DFT results

Within r²SCAN, the (112̄0) facet of rhombohedral ordered Hg₀.₅Zn₀.₅Se in R3m (d_slab = 10.4 Å) is found to have a theoretical lowest direct band-gap energy E_dir of 1.196 eV.

Within GGA-PBE, the (0001) facet of quartz (silica) in P3₁21 (d_slab = 5.5 Å) is found to have a theoretical lowest direct band-gap energy E_dir of 3.808 eV. When bulk SiO2 (P42/mnm) is measured, the optical gap is 8.75 eV (single crystal, 290 K, optical absorption threshold).

Within r²SCANh, the (010) facet of orthorhombic hafnium silicate in Cmmm (d_slab = 13.0 Å) is found to have a theoretical lowest direct band-gap energy E_dir of 3.002 eV.

Within RPBE, the (001) facet of NaCl-type lithium hydride (d_slab = 22.1 Å) is found to have a theoretical lowest direct band-gap energy E_dir of 2.736 eV.

Within HSE06@PBE, the (112̄0) facet of wurtzite aluminum nitride in P6₃mc (d_slab = 4.7 Å) is found to have a theoretical lowest direct band-gap energy E_dir of 3.241 eV. Experiment gives bulk AlN (P63mc) a band gap of 6.0 eV (direct).

The (112̄0) facet of wurtzite indium nitride in P6₃mc (d_slab = 7.1 Å) was studied in HSEsol, where its theoretical lowest direct band-gap energy E_dir equals 1.314 eV. Experiment gives bulk InN (P63mc) a band gap of 0.69 eV.

Within PBE0@PBE, orthorhombic ordered Ga₀.₄Al₀.₆As in Imm2 is found to have a theoretical lowest direct band-gap energy E_dir of 2.378 eV.

The (010) facet of orthorhombic YScInN₃ (yttrium scandium indium nitride) in Imm2 (d_slab = 4.7 Å) was studied in HSE, where its theoretical lowest direct band-gap energy E_dir equals 2.495 eV.

Within HSE06@PBE, the (112̄0) facet of trigonal ordered Mg₀.₅Zn₀.₅O in P3m1 (d_slab = 4.9 Å) is found to have a theoretical lowest direct band-gap energy E_dir of 3.867 eV. As measured, Mg0.5Zn0.5O (alloy, P63mc) has a band gap of 4.5 eV (film).

Within HSE06@PBE, the (110) facet of tetragonal ordered KCl₀.₅Br₀.₅ in P4/mmm (d_slab = 6.6 Å) is found to have a theoretical lowest direct band-gap energy E_dir of 5.740 eV.

Within HSE06@PBE, the (110) facet of orthorhombic HfSnS₄ (hafnium tin sulfide) in Imma (d_slab = 5.2 Å) is found to have a theoretical lowest direct band-gap energy E_dir of 2.199 eV.

A two-dimensional (2D) nanosheet of monoclinic Sn₂AsPCl₂ in Pm (2-layer slab) was studied in rVV10 (remark: doubtful: the gap is so narrow that the bands may be crossed or inverted), where its theoretical lowest direct band-gap energy E_dir equals 0.029 eV.

Within HSE06@PBE, a two-dimensional (2D) nanosheet of monoclinic Sn₂ZnO₃ (tin zinc oxide) in P2₁/m (2-layer slab) is found to have a theoretical lowest direct band-gap energy E_dir of 1.913 eV.

Within vdW-DF-C09, monoclinic SnMoO₅ (tin molybdenum oxide) in P2₁/m is found to have a theoretical lowest direct band-gap energy E_dir of 2.322 eV.

Within HSE06@PBE, the (100) facet of tetragonal CaPbB₄C₄ in I422 (d_slab = 5.4 Å) is found to have a theoretical lowest direct band-gap energy E_dir of 1.231 eV.

The (112̄0) facet of trigonal InBSb₂ in P3m1 (d_slab = 4.0 Å) was studied in GGA-PBEsol, where its theoretical lowest direct band-gap energy E_dir equals 0.667 eV.

orthorhombic sodium bismuth sulfide in Fdd2 was studied in GGA-PBE, where its theoretical lowest direct band-gap energy E_dir equals 0.963 eV. As measured, NaBiS2 (alloy, Fm-3m) has a band gap of 1.4 eV (nanostructure, optical absorption).

The (112̄0) facet of trigonal Pb₂SnSe₃ (lead tin selenide) in P3̄m1 (d_slab = 4.3 Å) was studied in r²SCAN, where its theoretical lowest direct band-gap energy E_dir equals 1.671 eV. As measured, Pb2SnSe3 (alloy, Fm-3m) has a band gap of 0.1 eV (film, doped, 2 K, infrared Landau-level magneto-spectroscopy).

The (0001) facet of A-type yttria (d_slab = 5.8 Å) was studied in LDA, where its theoretical lowest direct band-gap energy E_dir equals 4.091 eV. In the lab, bulk Y2O3 (Ia-3) shows a band gap of 5.6 eV (approximate).

The (100) facet of orthorhombic ordered PbS₀.₅Se₀.₅ in Pmn2₁ (d_slab = 6.4 Å) was studied in LDA, where its theoretical lowest direct band-gap energy E_dir equals 1.011 eV. Experiment gives bulk PbS0.5Se0.5 (alloy, Fm-3m) a band gap of 0.33 eV (300 K).

Within PBE0@PBE, the (010) facet of monoclinic GeSi₂N₄ in P2₁/m (d_slab = 5.9 Å) is found to have a theoretical lowest direct band-gap energy E_dir of 3.727 eV.

The (112̄0) facet of trigonal Pb₃S₂Se in P3̄m1 (d_slab = 8.6 Å) was studied in HSE, where its theoretical lowest direct band-gap energy E_dir equals 2.022 eV.

Within GGA-PBEsol, the (112̄0) facet of rhombohedral AuGaTe₂ (gold gallium telluride) in R3m (d_slab = 4.4 Å) is found to have a theoretical lowest direct band-gap energy E_dir of 1.483 eV.

Within GGA-PBEsol, a (001) film of Ba2SnO4 (about 13 Å thick, with Sr for the outermost Ba) is found to have a theoretical lowest direct band-gap energy E_dir of 2.447 eV.